DFT-PBE predicts that hexagonal ZrPCl (P63mc, No. 186) has a formation energy of -1.17 eV/atom.
G₀W₀@HSE06 gives InCrO3 (R3c) (start: HSE06) a band gap by G0W0 from HSE06 of 3.82 eV, a least direct gap within one spin by G0W0 from HSE06 of 4.09 eV, a splitting of the conduction edge between the spins by G0W0 from HSE06 of 0.08 eV and a splitting of the valence edge between the spins by G0W0 from HSE06 of 1.34 eV.
r²SCAN+rVV10 gives SrAl2Cl8 (C2/c) a volume of 28.4 Å³/atom.
DFT (r2SCAN) predicts that orthorhombic NbNi3 (Pmmn, No. 59) has a density of 9.28 g/cm³, a cohesive energy of 5.38 eV/atom and a states at Fermi level of 0.63 per eV per atom.
r²SCAN+rVV10 gives orthorhombic FeCl2F (Immm, No. 71) a largest atomic moment of 3.81 μB, a magnetisation of 0.00 T and a lead of parallel spins over the best other order of -76.7 meV per magnetic atom.
r²SCAN+rVV10 predicts that orthorhombic K2TlAg3S3 (Cmcm, No. 63) has a density of 5.07 g/cm³, an energy above competing phases of 34 meV/atom and a cohesive energy of 3.15 eV/atom.
r²SCAN+U gives monoclinic Fe7O10 (C2/m, No. 12) a largest atomic moment of 3.96 μB, a magnetisation of 0.37 T and a lead of parallel spins over the best other order of -178 meV per magnetic atom.
r²SCAN+rVV10 gives tetragonal TlPbXeF3 (P4/nmm, No. 129) a calculated least direct gap of 4.62 eV.
r²SCAN+rVV10 gives KMnFeS3 (C2221) a largest atomic moment of 3.50 μB, a magnetisation of 0.00 T and a lead of parallel spins over the best other order of -586 meV per magnetic atom.
As measured, K2NaInAs2 (Ibam) has a volume of 29.26 Å³/atom (diffraction). DFT-PBE predicts that orthorhombic K2NaInAs2 (Ibam, No. 72) has a volume of 30.3 Å³/atom.
DFT-PBE predicts that tetragonal Li3CoAl (P4mm, No. 99) has a formation energy of -0.18 eV/atom.
r²SCAN+U gives triclinic MnFeF6 (P-1, No. 2) (remark: the magnetic order is undecided) a largest atomic moment of 4.03 μB, a magnetisation of 0.00 T and a lead of parallel spins over the best other order of -53 meV per magnetic atom.